Computed values

| Crystal | Symmetry | System | Functional | Result | observed |
|---|---|---|---|---|---|
| monoclinic GaAlO3 | C2/m | - | G0W0 with spin-orbit coupling | computed band gap E_g 6.20 eV | GaAlO3 (alloy, R-3c): band gap = 6.45 eV (film, XPS energy-loss onset) |
| CuSi2(100) slab | Fm-3m | - | r2SCAN | surface energy per unit area 0.69 J m-2 | - |
| Mo4N3 | Imm2 | - | r2SCAN | heat of formation -0.45 eV per atom | - |
| Ba2SrCa2Ge2N6 | C2/c | gap: HSE06, wavelength: 193, period: 100, width: 30, height: 150 | r2SCAN with the gap of HSE06, with independent particles | refractive index n of the film at 193 nm 2.31; imaginary part of the film's refractive index at 193 nm 1.19 | - |
| Ni2Co3O9 | P-1 | - | r2SCAN | bulk modulus 223 GPa | - |
| Ca2Nb2O7 | P21 | - | HSE06 | net magnetic moment μ 0.00 μB per atom | - |
| PbTe3 | P4/mmm | - | r2SCAN+rVV10 | computed band gap E_g 0.00 eV | - |
| PbSn2GeTe4 | Cm | temperature: 300 | Boltzmann equation in r2SCAN+rVV10 | Tr(κ_L)/3 at 300 K from DFT (r2SCAN) and the Boltzmann transport equation 1.00 W/(m·K); worst-direction phonon thermal conductivity k_ph at 300 K (Boltzmann transport, r2SCAN) 0.79 W/(m·K); max/min LTC anisotropy at 300 K (DFT-r2SCAN + BTE) 1.50; average frequency-normalised phonon linewidth at 300 K (Boltzmann transport, r2SCAN) 3.63 %; relative coherence contribution to the lattice thermal conductivity at 300 K (BTE, r2SCAN) 21.59 % | - |